Compound  Space group  Case  Functional  Remark  Result  measured
Ti4Si3Ge  Fmmm  -  PET-MAD-S 1.6 (machine-learned potential)  -  E_form -0.52 eV atom⁻¹  -
HfZrSn2Se8  C2  -  PBEsol  doubtful  hole effective mass m_h* harmonically averaged over directions 0.632 m₀  -
Cs4PtPdC4  P-3m1  -  PET-OMat-S (machine-learned potential)  -  cell volume per atom 30.2 Å3/atom  -
TiNbC2  P4/mmm  -  PBE  -  electronic DOS in a window of about ±0.2 eV centered on the Fermi energy 0.326 states/eV per atom; mean carrier speed at the Fermi energy 6.173 10⁵ m/s; direction-averaged Drude plasma frequency 5.862 eV; free-carrier plasma energy in the ab plane 5.793 eV; c-axis Drude plasma frequency 5.996 eV; direction-averaged ρλ 9.633 10⁻¹⁶ Ω m²  -
CdZn2PSb  P4mm  -  PET-OMat-S (machine-learned potential)  -  cell volume per atom 23.7 Å3/atom  -
SrSbSe2F  P4/nmm  (001) in-plane biaxial strain of -2.4%  PBE+D3(BJ)  -  strain energy E_s 11.28 meV atom⁻¹; average in-plane stress (σ_xx + σ_yy)/2 (tensile > 0) -3.248 GPa  -
MnHgPI  P3m1  -  PBEsol  -  mean carrier speed at the Fermi energy 2.235 10⁵ m/s; largest on-site spin moment 3.159 μB  -
SiGe3  Cmcm  -  PBE  -  lowest optical phonon frequency at Γ (imaginary shown as negative) 60.04 cm^-1  -
AuC6  P6/mmm  -  PET-OMAD-S (machine-learned potential)  -  cell volume per atom 12.5 Å3/atom  -
PdIn  Pm-3m  uniaxial strain ε = -0.5% along [001]  PBEsol  without LO-TO splitting  maximum zone-center phonon frequency (no LO-TO splitting) 146 cm^-1  -
Ba2YRuO6  Fm-3m  -  PBEsol  -  cell volume per atom 14.4 Å3/atom  volume = 14.50 Å³/atom (diffraction)
MgZn2Se3  Imm2  uniaxial strain ε = +1.5% along [001]  WC  -  cell volume per atom 24.3 Å3/atom  -
Bi6Se2Te7  C2/m  -  r²SCAN+D3(BJ)  -  lattice constant a 7.508 Å; lattice constant b 13.03 Å; cell length c 10.64 Å; density 7.549 g cm⁻³; mean nearest-neighbor separation 2.991 Å; angle β between the conventional lattice vectors a and c 103.0 deg  -
CoPt2Ni9  P4/mmm  -  PBEsol  doubtful: it includes the strain energy of another functional's geometry  E_form -0.01 eV atom⁻¹  -
Fe2Au3Ni3  Pmmm  -  EAM (force field)  without LO-TO splitting  maximum zone-center phonon frequency (no LO-TO splitting) 225 cm^-1  -
YNdO3  P3m1  under 2 GPa  PBE  -  ΔV/V_0 -1.566 %  -
yttrium monochloride (YCl)  -  nanosheet  PBE  -  electronic DOS in a window of about ±0.2 eV centered on the Fermi energy 1.605 states/eV per atom  -
RuFe2Pd  P4/mmm  under 6 GPa  PBE  doubtful  magnetization M 0.00 Bohr magnetons per atom  -
NaFe3Si2  Imma  -  PBE  -  magnetization M 0.82 Bohr magnetons per atom  -
copper(II) chloride (CuCl2)  -  nanosheet  r2SCAN  -  calculated energy band gap 0.00 eV  -
L10 NiFe  P4/mmm  -  LDA  -  cell volume per atom 10.3 Å3/atom  volume = 11.49 Å³/atom (diffraction)
Mg3Zn2CdSe6  P31m  -  PBE  -  m_e* 0.13 m₀  -
Hg6SeS2Te3  P31m  (10-10) in-plane biaxial strain of -0.75%  PET-OMAD-S+D3(BJ) (machine-learned potential)  -  cell volume per atom 29.2 Å3/atom  -
ScTaCl8  P2  (001) in-plane biaxial strain of +1%  PET-OMat-S+D3(BJ) (machine-learned potential)  -  cell volume per atom 26.9 Å3/atom  -
La3FeAl2O9  P4/mmm  -  MACE-MPA-0 (machine-learned potential)  -  lowest optical phonon frequency at Γ (imaginary shown as negative) 53.95 cm^-1  -
BiCoO2F2  C2/c  -  PBE+U  -  largest on-site spin moment 3.100 μB  -
InS  I4/mcm  -  PBEsol  doubtful  lowest optical phonon frequency at Γ (imaginary shown as negative) -84.91 cm^-1  -
cesium fluoride (CsF)  F-43m  -  LDA  -  speed of sound (shear waves, polycrystal) 0.617 km s⁻¹; θ_D from elastic constants 66.09 K  CsF (Fm-3m): Debye temperature = 245 K
strontium hafnate (SrHfO3)  Cmcm  -  PBE  -  cell volume per atom 14.0 Å3/atom  -
Sc3Al2InN6  P1  chemically ordered, P1  LAK  doubtful: it includes the strain energy of another functional's geometry  E_form -1.36 eV atom⁻¹  -
Hf2ZrTiO8  Cm  ε = +3% along [001], all other strain components zero  PBE  -  hole effective mass m_h* harmonically averaged over directions 3.016 m₀  -
BaCaPd4As4  I4/mmm  -  LDA  -  electronic DOS in a window of about ±0.2 eV centered on the Fermi energy 0.386 states/eV per atom  -